Formula, Symmetry, Theory, Average volume per atom [Å³/atom], measured
MgIrZn2, I-4m2, PET-MAD-S 1.6 (machine-learned potential), 14, -
Y2Pt6Si, R-3m, DFT-r2SCAN, 18, -
CsPbBr3, Cmcm, DFT-PBEsol, 37, CsPbBr3 (Pnma): volume 39.83 Å³/atom (diffraction)
L12 Mg3In, Pm-3m, r2SCAN-L, 22, -